antifluorite Li<sub>2</sub>Se by PET-OMAD-S (machine-learned potential) → average volume per atom 17.5 Å3/atom [experiment: volume = 18.05 Å³/atom (diffraction)]